InGaS₂ (indium gallium sulfide) in P6₃mc, 2D sheet, 2 layers; vdW-DF-cx; calculated lowest direct bandgap 1.566 eV
RhCoNiAl3 in P3m1; MACE-MPA-0 (machine-learned potential); G_VRH 77.73 GPa; Hill-averaged Young's modulus 204.2 GPa; C11 308.1 GPa; C12 127.0 GPa; C13 107.2 GPa; C33 341.5 GPa
Zn₄CdSe₄Te in I-4m2; GGA-PBEsol (remark: without LO-TO splitting); highest optical phonon frequency at Γ 227 cm⁻¹
Rh₃In₄ intermetallic in R-3m, (0001) facet, 21.7 Å film; vdW-DF-cx (remark: doubtful: it includes the strain energy of another functional's geometry); γ_surf 1.20 J/m2
PrCu₂P₂ (praseodymium copper phosphide) in P4/nmm; r²SCAN; net magnetic moment μ 0.44 μB/atom
ReAl12 in Im-3, (001) surface, 11.2 Å film; r²SCAN; DOS near EF (about ±0.2 eV) 0.348 states/eV per atom
KHClI in Pm, neutral vacancy on the Cl sublattice (V_Cl), 32-atom cell; CAM-B3LYP; calculated largest gap near EF 5.771 eV; calculated highest occupied to lowest unoccupied eigenvalue gap 5.771 eV; net μ_spin per cell 1 μB; largest single-site spin moment (m_max) 0.314 μB
Ni₃Ag₅ intermetallic in Cmmm; r²SCAN; calculated band gap Eg 0.00 eV
CaN₆ (calcium nitride) in Fddd, As atom occupying a N lattice site (As_N) (2-fold site), 1 in 36; vdW-DF-cx (remark: doubtful: it includes the strain energy of another functional's geometry); ΔE_sub 3.29 eV
PtAuPdCu₃ intermetallic in I4/mmm; r²SCAN; average volume per atom 13.7 Å^3/atom
Sr₃Pd₃Si (strontium palladium silicide) in P-1, neutral vacancy on the Si sublattice (V_Si), 28-atom cell, from the pure elements; r²SCAN; energy of formation 1.97 eV
silver(I) phosphate in R3c; MACE-MPA-0 (machine-learned potential); average volume per atom 14.5 Å^3/atom; vs experimental value: Ag3PO4 (P-43n): volume = 13.68 Å³/atom (diffraction)
Ni₂CuAl₃ intermetallic in P4/mmm, (110) facet, 6.1 Å film; HSE; workfunction 4.76 eV
Ag5Al in P-62m, (10-10) surface, 12.8 Å film; HSEsol; calculated band gap Eg 0.00 eV
RbI3 in Pnma; LDA (remark: doubtful: it includes the strain energy of another functional's geometry); formation energy from the elements -1.15 eV/atom; vs experimental value: formation enthalpy = -345 kJ/mol, or -0.894 eV/atom (orthorhombic)
gallium monoarsenide, Cl atom occupying an As lattice site (Cl_As), 1 in 27; BEEF-vdW (remark: doubtful: it includes the strain energy of another functional's geometry); ΔE_sub 0.56 eV
Ni₂Sn intermetallic in P6₃/mmc, Fe atom occupying a Ni lattice site (Fe_Ni) (11-fold site), 1 in 24; r²SCAN; ΔE_sub 1.05 eV
YScIn2N4 in P4mm, Hg substituting for In (site 1 of 2), 1 in 8; r²SCAN (remark: doubtful: the moment doesn't fit the electron count, so bands are partly filled on this k-mesh); net μ_spin per cell 0.875 μB; largest single-site spin moment (m_max) 0.169 μB
Sr6RhSb2 in P-62m, (10-10) surface, 7.5 Å film; GGA-PBEsol; DOS near EF (about ±0.2 eV) 0.556 states/eV per atom
LuNiAl2 in Cmcm, (110) surface, 11.1 Å film; v2-sregTM; DOS near EF (about ±0.2 eV) 0.588 states/eV per atom
Ba₂Zr₃O₈ (barium zirconium oxide) in C2/m, (110) facet, 17.2 Å film; GGA-PBEsol; γ_surf 0.85 J/m2
Y2Ag2Te3Se in P-3m1; MACE-MPA-0 (machine-learned potential); bulk elastic modulus 48 GPa
La₃Ag₄Sn₂Ge₂ (lanthanum silver tin germanide) in C2/m; r²SCAN; minimum interatomic distance 2.562 Å
Al4Ti2C5 in R-3m, neutral C vacancy (next to 3 Al and 3 Ti), 33-atom cell; GGA-PBEsol; DOS near EF (about ±0.4 eV) 0.218 states/eV per atom